{"compound": "Gd2SCl4", "space_group": "C2/c", "method": "an estimate of Ce³⁺'s light (r²SCAN+U ΔSCF and a learned potential's force constants, scaled to measurement)", "estimated Ce³⁺ 5d→4f emission energy [eV]": 3.22}
{"compound": "BPd3 (031) surface", "space_group": "Pnma", "method": "RPBE", "WF [eV]": 4.77}
{"compound": "Sc4SnTe4", "space_group": "C2/m", "method": "r²SCAN+rVV10", "magnetic moment [μ_B/atom]": 0.00}
{"compound": "O3PbZr", "space_group": "Amm2", "method": "a search for hops corrected in HSE06 (with a learned potential, which alone relaxed some or all structures)", "remark": "here with no correction for the supercell's size", "copper interstitial migration energy along the most favorable pathway (HSE06) [eV]": 1.012}